GGA-PBE predicts that Cu2InGaO4 (#164) ((0001) plane strained biaxially by +2.4%) (remark: without LO-TO splitting) has a maximum zone-center phonon frequency (no LO-TO splitting) of 683 cm-1. SevenNet-0 (machine-learned potential) predicts that Ca2Hg3Si (#166) (remark: without LO-TO splitting) has a maximum zone-center phonon frequency (no LO-TO splitting) of 183 cm-1. MACE-MPA-0+D3(BJ) (machine-learned potential) gives NaTaSe3 (#161) (remark: without LO-TO splitting) a maximum zone-center phonon frequency (no LO-TO splitting) of 265 cm-1. MACE-MPA-0 (machine-learned potential) predicts that CdInGaTe4 (#16) (remark: without LO-TO splitting) has a maximum zone-center phonon frequency (no LO-TO splitting) of 182 cm-1. PET-MAD-S 1.6 (machine-learned potential) predicts that Sn2WO5 (#12) (remark: without LO-TO splitting) has a maximum zone-center phonon frequency (no LO-TO splitting) of 927 cm-1. SevenNet-l3i5 (machine-learned potential) predicts that AuHgPb8 (#21) (remark: without LO-TO splitting) has a maximum zone-center phonon frequency (no LO-TO splitting) of 84 cm-1. SevenNet-0 (machine-learned potential) predicts that BaCoSnSe4 (#82) (remark: without LO-TO splitting) has a maximum zone-center phonon frequency (no LO-TO splitting) of 214 cm-1. In the lab, unstrained BN (zinc blende, F-43m) shows a highest zone-centre phonon of 1055 cm⁻¹ (UV Raman). GGA-PBEsol predicts that c-BN (+3% axial strain along [111] at fixed cross-section) (remark: without LO-TO splitting) has a maximum zone-center phonon frequency (no LO-TO splitting) of 1042 cm-1.